Calculated properties

| Crystal | Space group | System | Theory | Enthalpy of formation [eV atom⁻¹] | measured |
|---|---|---|---|---|---|
| Ag₂Sr₂O₃ | C2/m | - | r²SCAN | -1.7 | - |
| antimony selenide (Sb₂Se₃) | P-1 | NSP calculation | r2SCAN+rVV10 | -0.2 | Sb2Se3 (Pnma): formation enthalpy = -128 kJ/mol, or -0.265 eV per atom (at 298.15 K, by direct synthesis calorimetry) |
| Nb3Ge5 | P-4n2 | - | r²SCAN | -0.2 | - |
| palladium selenite (PdSeO₃) | P2₁/m | - | r2SCAN+rVV10 | -0.7 | - |
| Ge2WSe7 | Pc | - | r2SCAN+rVV10 | -0.3 | - |
| GaNiHf | P-62m | - | r²SCAN | -0.7 | - |
| VCu₃S₃ | Cm | - | r2SCAN+rVV10 | -0.6 | - |
| Cs₂IF | R-3m | - | r²SCAN | -2.2 | - |
| ScCoGe | P-62m | - | r²SCAN | -0.7 | - |
| monoclinic dicopper tin trisulfide | - | - | r2SCAN+rVV10 | -0.4 | formation enthalpy = -0.4557 eV/atom (powder, measured enthalpy of 2CuS + SnS reaction) |
| Ga₂MnSi₃ | P2 | - | r²SCAN | 0.0 | - |
| Heusler AlHfCu₂ | Fm-3m | - | r²SCAN | -0.4 | - |
| Ni₃EuN₃ | P6/mmm | - | r²SCAN | 0.2 | - |
| MoGaTe₂ | Pnnm | - | r2SCAN+rVV10 | -0.3 | - |
| Ba₆Lu₄O₁₆ | P-1 | - | r²SCAN | -2.8 | - |
| RuHfCu₂S₅ | P1 | NSP calculation | r2SCAN+rVV10 | -0.8 | - |